W2SSe3 (Pmm2)
functional: r2SCAN+D3(BJ)
computed widest gap near the Fermi level: 1.010 eV
computed gap between filled and empty levels: 1.010 eV

Y3Sc4N7 (Immm), neutral nitrogen-site vacancy (site 2 of 4), 28 atoms per supercell
functional: r2SCAN meta-GGA
computed widest gap near the Fermi level: 0.802 eV
computed gap between filled and empty levels: 0.000 eV

fergusonite YNbO4 (C2/c), tin substitutional on niobium, 1-in-4 replacement
functional: HSE06 hybrid DFT
computed widest gap near the Fermi level: 4.372 eV
computed gap between filled and empty levels: 0.282 eV
net spin moment of the cell: 1 μB
largest spin moment on one atom: 0.356 μB
experiment: undoped YNbO4 (C2/c): optical gap = 4.3 eV (luminescence excitation spectrum)

SrCu2O2 (I41/amd)
functional: RS-DDH
computed widest gap near the Fermi level: 3.419 eV
computed gap between filled and empty levels: 3.419 eV
experiment: band gap = 3.3 eV (298 K)

K2NiF4-type Ca2SiO4, hydrogen substitutional on oxygen (next to 2 Si), 1-in-20 replacement
functional: r2SCAN+rVV10
computed widest gap near the Fermi level: 4.388 eV
computed gap between filled and empty levels: 0.317 eV

Li5HF4 (R-3m), zinc substitutional on lithium (site 2 of 3), 1-in-20 replacement
functional: HSE06 hybrid DFT
computed widest gap near the Fermi level: 3.076 eV
computed gap between filled and empty levels: 1.313 eV
net spin moment of the cell: 1 μB
largest spin moment on one atom: 0.274 μB

cubic spinel ZnGa2O4, selenium substitutional on zinc, 1-in-4 replacement
functional: HSE06 hybrid DFT
computed widest gap near the Fermi level: 2.093 eV
computed gap between filled and empty levels: 2.093 eV

RbNaSe (P4/nmm), neutral oxygen at an interstitial site, 24 atoms per supercell
functional: HSE06 hybrid DFT
computed widest gap near the Fermi level: 3.013 eV
computed gap between filled and empty levels: 3.013 eV

Mg2AgF5 (Cmcm), neutral fluorine-site vacancy (site 3 of 3), 48 atoms per supercell
functional: HSE06 hybrid DFT
computed widest gap near the Fermi level: 2.438 eV
computed gap between filled and empty levels: 0.904 eV
net spin moment of the cell: 1 μB
largest spin moment on one atom: 0.102 μB

cubic CaSiO3 perovskite (Pm-3m), palladium substitutional on calcium, with 25% palladium
functional: evGW0@r2SCAN
remark: doubtful: the cells may differ in a second way, such as a distortion that only some of them made, so their differences needn't come from the stated change
computed widest gap near the Fermi level: 3.585 eV
computed gap between filled and empty levels: 3.585 eV

Li2O (Fm-3m), silver substitutional on lithium, 1-in-32 replacement
functional: B3LYP
computed widest gap near the Fermi level: 5.865 eV
computed gap between filled and empty levels: 5.865 eV
experiment: undoped Li2O (Fm-3m): optical gap = 6.6 eV (optical absorption)

AlAsSe3 (C2/m), neutral argon at an interstitial site, 30 atoms per supercell
functional: GW (G₀W₀@r2SCAN)
computed widest gap near the Fermi level: 1.905 eV
computed gap between filled and empty levels: 1.905 eV

CrAlF6 (R-3), mercury substitutional on aluminum, 1-in-4 replacement
functional: DD-r2SCANH
computed widest gap near the Fermi level: 6.348 eV
computed gap between filled and empty levels: 0.000 eV
net spin moment of the cell: 11 μB
largest spin moment on one atom: 2.613 μB

Na2TiF6 (P-31m)
functional: mBJ
computed widest gap near the Fermi level: 6.351 eV
computed gap between filled and empty levels: 6.351 eV

Cd4Zn4S7Te (Pm)
functional: HSE06 hybrid DFT
computed widest gap near the Fermi level: 1.346 eV
computed gap between filled and empty levels: 1.346 eV

YAB (YAl3B4O12)
functional: HSE06 hybrid DFT
computed widest gap near the Fermi level: 7.398 eV
computed gap between filled and empty levels: 7.398 eV
experiment: optical gap = 7.5 eV (ultraviolet transmission cutoff)

NaCl-type MgSe
functional: mBEEF
computed widest gap near the Fermi level: 2.580 eV
computed gap between filled and empty levels: 2.580 eV
experiment: MgSe (zinc blende, F-43m): band gap = 4.05 eV (300 K)

MgCdHg6Se8 (Amm2), neutral selenium-site vacancy (next to 1 Cd and 3 Hg), 32 atoms per supercell
functional: PBE0
computed widest gap near the Fermi level: 1.574 eV
computed gap between filled and empty levels: 1.574 eV

CaCO3-IIIb (P-1), neutral O vacancy (site 4 of 6), 40-atom cell
functional: r2SCAN+D3(BJ)-ATM
computed widest gap near the Fermi level: 3.691 eV
computed gap between filled and empty levels: 3.691 eV

Ga6NP3As2 (Pm), neutral arsenic-site vacancy (site 1 of 2), 24 atoms per supercell
functional: HSE06 hybrid DFT
computed widest gap near the Fermi level: 0.370 eV
computed gap between filled and empty levels: 0.000 eV

MgCdSSe (P3m1), neutral hydrogen at an interstitial site, 48 atoms per supercell
functional: TASK
computed widest gap near the Fermi level: 1.875 eV
computed gap between filled and empty levels: 0.333 eV

Sr3SbBr3 (Pm-3m)
functional: HSE06 hybrid DFT
computed widest gap near the Fermi level: 2.268 eV
computed gap between filled and empty levels: 2.268 eV

TiSiC2 (Pmc21), Sc substituting for Ti, 1 in 8
functional: HSE06 hybrid DFT
computed widest gap near the Fermi level: 0.384 eV
computed gap between filled and empty levels: 0.000 eV

ScGaAl6N8 (Pm), neutral nitrogen-site vacancy (site 4 of 8), 32 atoms per supercell
functional: MS1
computed widest gap near the Fermi level: 2.128 eV
computed gap between filled and empty levels: 0.000 eV